DFT results

The (10-10) surface of NiAs-type MgTe (space group P63/mmc) (10.9 Å film) was studied in HSE06, where its calculated direct gap Eg,dir equals 2.360 eV. As measured, bulk MgTe (zincblende, F-43m) has a band gap of 3.4 eV (direct, low temperature).
GeSiO4 (space group I41md) was studied in HSE06@PBE, where its calculated direct gap Eg,dir equals 4.854 eV.
A thin (001)-oriented layer of cadmium(II) oxide (ca. 12 Å thick, outermost cadmium exchanged for magnesium) was studied in PBEsol, where its calculated direct gap Eg,dir equals 1.403 eV.
the (10-10) 6H-zinc(II) sulfide surface (4.4 Å thick film) was studied in LDA, where its calculated direct gap Eg,dir equals 0.642 eV. Experimentally, bulk ZnS (6H, P63mc) has a band gap of 3.84 eV.
rhombohedral ordered ZnSe₀.₅Te₀.₅ (space group R3m) was studied in PW91, where its calculated direct gap Eg,dir equals 0.456 eV. Experimentally, ZnSe0.5Te0.5 (alloy, F-43m) has a band gap of 2.12 eV.
the (11-20) rhombohedral ordered AlP₀.₅Sb₀.₅ surface (space group R3m) (4.1 Å thick film) was studied in PBE, where its calculated direct gap Eg,dir equals 1.931 eV.
Within PBE+D3(BJ), the (110) surface of Na2BrCl (space group P4/mmm) (5.8 Å film) is found to have a calculated direct gap Eg,dir of 4.729 eV.
the (010) orthorhombic InGaAlP₃ surface (space group Imm2) (4.0 Å thick film) was studied in r²SCAN+rVV10, where its calculated direct gap Eg,dir equals 2.028 eV.
Within HSE06@PBE, a two-dimensional crystal of 3R-molybdenum(IV) selenide (N = 2 layers) is found to have a calculated direct gap Eg,dir of 2.054 eV. When bulk MoSe2 (P63/mmc) is measured, the smallest direct gap is 1.54 eV (spectroscopic ellipsometry).
The (11-20) surface of Pb2SSe (space group P3m1) (10.1 Å film) was studied in HSE06, where its calculated direct gap Eg,dir equals 2.035 eV. When bulk PbS0.5Se0.5 (alloy, Fm-3m) is measured, the band gap is 0.33 eV (300 K).
Within LDA, the (110) surface of Si2N2O (space group Cmc21) (18.7 Å film) is found to have a calculated direct gap Eg,dir of 3.885 eV.
Within HSE06@PBE, the (010) orthorhombic tantalum(V) oxide surface (space group Cmmm) (13.1 Å thick film) is found to have a calculated direct gap Eg,dir of 3.784 eV. As measured, bulk Ta2O5 (Amm2) has a band gap of 4.0 eV (powder, diffuse reflectance).